DFT results

| compound | space group | system | lab value | theory | remark | atomic volume [A^3/atom] |
|---|---|---|---|---|---|---|
| CuF<sub>5</sub>Li<sub>4</sub> | #166 | - | - | PET-MAD-S 1.6 (machine-learned potential) | - | 8.6 |
| Sr2TiMnO6 | P4/mmm | -1.6% biaxial strain in the (001) plane | - | DFT (PBE) | not the ground state | 11.5 |
| Ga4Al2P3Sb3 | P-4m2 | - | - | DFT-LDA | - | 23.6 |
| YCr6Ge6 | P6/mmm | +0.5% uniaxial strain along [0001] | - | DFT (PBEsol) | - | 13.9 |
| NaCoNiF6 | P42nm | - | - | PBE+U | - | 12.2 |
| Al<sub>2</sub>CNZr<sub>4</sub> | #149 | - | - | DFT (PBEsol) | - | 16.5 |
| CaH<sub>4</sub>Rb<sub>2</sub> | #139 | -1% biaxial strain in the (110) plane | unstrained CaH4Rb2 (I4/mmm): volume 21.43 Å³/atom (diffraction) | r2SCAN meta-GGA | - | 20.9 |
| Ga<sub>2</sub>InP<sub>3</sub> | #156 | - | - | DFT-LDA | - | 21.5 |